Simulation summary

Crystal & Space group & Case & Method & Remark & Result & experimental value \\
\hline
Co$_{2}$NiP$_{6}$Si$_{3}$ & C2 & - & HISS & doubtful & theoretical band gap 0.51 eV & - \\
Ba$_{2}$CaSrTe$_{4}$ & I4/mmm & - & r2SCAN & - & theoretical band gap 2.02 eV & - \\
CaInLaZn$_{3}$ & P3m1 & - & PBEsol & - & formation energy -0.35 eV per atom & - \\
PdRh$_{2}$Sb & I4/mmm & - & PBEsol & - & elastic Debye temperature 300.5 K & - \\
AlCaF$_{6}$ & Fm$\bar{3}$m & - & vdW-DF3-opt1 & - & volume 16.4 Å³ per atom & - \\
AgLa$_{2}$Y & P4mm & on the lattice of MgLa2Y & TPSS & - & density of states within about 0.2 eV of the Fermi level 1.496 states/eV per atom; mean Fermi velocity 2.608 10⁵ m/s & - \\
BiIn$_{2}$S & R$\bar{3}$m & - & r2SCAN & doubtful: it relaxed to a cell whose proportions differ from the given one's by over 8% & volume 26.4 Å³ per atom & - \\
chalcopyrite silver indium selenide & I$\bar{4}$2d & +0.5% biaxial strain in the (110) plane & r2SCAN & - & volume 28.2 Å³ per atom & unstrained AgInSe2 (I-42d): volume 27.27 Å³/atom (diffraction) \\
CuTeY$_{2}$ & R3m & on the lattice of Y2PdTe & HSE12 & - & theoretical band gap 0.00 eV & - \\
Zn4Si3GeN8 & P1 & - & PET-MAD-S 1.6 (machine-learned potential) & - & formation energy -0.84 eV per atom & - \\
GaMn$_{6}$Sn$_{4}$Zn & P6/mmm & - & PBEsol & - & bulk modulus 88 GPa & - \\
AlCu$_{4}$Sc & F$\bar{4}$3m & - & HSE06 & - & formation energy -0.30 eV per atom & - \\
Au$_{2}$HfMg & Fm$\bar{3}$m & - & r²SCAN+rVV10 & - & formation energy -0.58 eV per atom & - \\
VPt & P4/mmm & - & PBEsol & - & mean Fermi velocity 4.626 10⁵ m/s; shear modulus (Hill average) 157.6 GPa; Young's modulus (Hill average) 396.2 GPa; energy relative to the Pmma structure -4.28 meV/atom; Poisson's ratio (Hill average) 0.257; longitudinal speed of sound in a polycrystal 5.695 km/s & - \\
Cd$_{2}$MgS$_{3}$ & Immm & +4.5% shear strain between [010] and [001] & PBEsol & without LO-TO splitting & highest zone-center phonon frequency 257 cm⁻¹ & - \\
AlGaGe$_{2}$Sr & I$\bar{4}$m2 & - & HSE06 & - & density of states within about 0.2 eV of the Fermi level 0.165 states/eV per atom & - \\
Nb4Ru3Mo2 & P-3m1 & - & HISS+SOC & - & theoretical band gap 0.00 eV & - \\
TiNb2 & Fd-3m & on the lattice of TiW2 & HISS & - & theoretical band gap 0.00 eV & - \\
H$_{6}$LiNaO$_{6}$Pt & P3 & - & rVV10 & doubtful & hole mass (harmonic mean over directions) 2.995 m_e & - \\
In$_{2}$Sb$_{2}$Se$_{5}$Te & Pm & - & BEEF-vdW & - & mean electron effective mass 0.21 electron masses & - \\
CaS (calcium sulfide) & P6$_{3}$/mmc & +1% uniaxial strain along [11-20] & MACE-MPA-0 (machine-learned potential) & - & energy relative to the unstrained cell 0.570 meV/atom; uniaxial stress, positive in tension 0.766 GPa & - \\
HfS$_{5}$SeSn$_{2}$ & Cm & -4.5% uniaxial strain along [001], other dimensions held & HSE06+D3(BJ) & - & theoretical band gap 1.48 eV & - \\
Hf2TiMnAl3 & P6mm & +2% uniaxial strain along [11-20], other dimensions held & MACE-MPA-0 (machine-learned potential) & - & lowest optical phonon at the zone centre (negative if imaginary) 102.7 cm⁻¹ & - \\
Al$_{2}$Se$_{3}$SrTe & Aem2 & - & PBEsol & - & volume 27.5 Å³ per atom & - \\
Hf4Ir4BiSb3 & P-43m & - & r²SCAN+rVV10 & - & formation energy -0.97 eV per atom & - \\
Cu2O & Pn-3m & -3% uniaxial strain along [110] & B3LYP & - & theoretical smallest direct gap 2.445 eV & unstrained Cu2O (Pn-3m): band gap 2.0 eV (bulk) \\
AgHfPdSn & F$\bar{4}$3m & - & r2SCAN & - & density 11.54 g/cm³; mean distance to the nearest neighbour 2.881 Å; lattice constant a 6.653 Å; mean distance from the Sn site to its 8 nearest neighbours 2.881 Å & - \\
Al$_{6}$AsN$_{4}$P & P3m1 & - & PBEsol & - & formation energy -0.83 eV per atom & - \\
AlBiSe & P2$_{1}$/m & +2.4% uniaxial strain along [010], other dimensions held & v2-sregTM & - & theoretical smallest direct gap 0.950 eV & - \\
ordered Ta$_{0.5}$Nb$_{0.5}$Pd$_{2}$ & Pmmm & - & TM & doubtful: it includes the strain energy of another functional's geometry & formation energy -0.43 eV per atom & - \\
InMgNiPd & F$\bar{4}$3m & - & PBEsol & - & formation energy -0.41 eV per atom & - \\
SnSSe & I212121 & - & HSE06 & - & theoretical smallest direct gap 2.580 eV & - \\